DFT results

Q: What does r2SCAN give for Hf3ZrO (space group Cm)?
A: The incompressibility is 139 GPa.

Q: What does r2SCAN+rVV10 give for HgBi2 (space group P-3m1)?
A: The mass per unit volume is 10.64 g/cc, the energy above the lowest-energy combination of other phases is 59 meV/atom, the cohesive energy (E$_{coh}$) is 1.86 eV per atom and the D(E$_{F}$) is 0.28 per eV per atom.

Task: estimate the r2SCAN+U result for Bi$_{8}$Fe$_{5}$Cr$_{3}$O$_{24}$ (space group P1, #1).
Answer: heat of formation -1.6 eV per atom

Q: What does optB86b-vdW give for 2H-molybdenum ditelluride?
A: The heat of formation is -0.3 eV per atom.
As measured, MoTe2 (P21/m) has a formation enthalpy of -84 kJ/mol (powder, 298.15 K, quoted from O'Hare and Hope).

Task: estimate the HSE06 result for CaMgCd$_{2}$Te$_{4}$ (space group Pmn2$_{1}$, #31).
Answer: heat of formation -0.9 eV per atom

Q: What does r2SCAN0 give for Rb$_{2}$HfO$_{3}$ (space group Cmcm, #63)?
A: The ε$_{inf}$ is 2.80, the lowest optical phonon frequency at Γ is 15 cm⁻¹ and the highest zone-centre vibrational frequency including the LO shift is 769 cm⁻¹.

Task: estimate the r2SCAN result for MgZr$_{2}$B$_{4}$C (space group R$\bar{3}$m, #166).
Answer: mass per unit volume 5.01 g/cc, energy above the lowest-energy combination of other phases 154 meV/atom, cohesive energy (E$_{coh}$) 6.33 eV per atom and D(E$_{F}$) 0.16 per eV per atom

Task: estimate the r2SCAN result for GaAlO3 (space group I-4m2).
Answer: shear modulus G 65 GPa and E 177 GPa